Calculated properties

BaTi2GaO6 [Cm, No. 8] by HSE -> calculated bandgap energy 1.49 eV
Ga4TeSe3 [P6_3mc, No. 186], +1.5% strain applied along the [1-100] axis by HSE06@PBE -> calculated bandgap energy 0.93 eV
MgNi4Zn3 [P4/mmm, No. 123], same cell size and shape as MgPd4Zn3 by optB86b-vdW -> calculated bandgap energy 0.00 eV
Pb2Sn2CdS5 [R3m] by HSE -> calculated bandgap energy 0.49 eV
ZrNbZn6 [Cmmm], Cmmm order by HSE -> calculated bandgap energy 0.00 eV
ZrTiFe2Ir2Ga2 [P-4m2, No. 115] by HSE12 -> calculated bandgap energy 1.76 eV
rhombohedral Bi2Te3 [R-3m, No. 166], +0.8% strain applied along the [0001] axis by HSE06+D3 -> calculated bandgap energy 0.87 eV; vs expt.: unstrained Bi2Te3 (rhombohedral tetradymite, R-3m): band gap 0.13 eV (earlier experiments)
In3SbAs2 [Imm2, No. 44] by DFT-LDA -> calculated bandgap energy 0.00 eV
W2IrRh3Al2 [Cmmm, No. 65] by HSE -> calculated bandgap energy 0.00 eV
As2S2Se [R3m, No. 160], +1% biaxial strain in (0001), no Poisson relaxation by PBEsol+D3 -> calculated bandgap energy 0.54 eV; vs expt.: unstrained As2S2Se (amorphous): optical gap 1.79 eV (298 K, glass; edge at 15% transmission, 0.178 cm thick (absorption about 8 cm-1), optical transmission)
Mg4CdHgSe6 [P1, No. 1] by GGA-PBEsol -> calculated bandgap energy 1.46 eV
CePtPO [P4/nmm, No. 129], at 16 GPa by GGA-PBEsol -> calculated bandgap energy 0.00 eV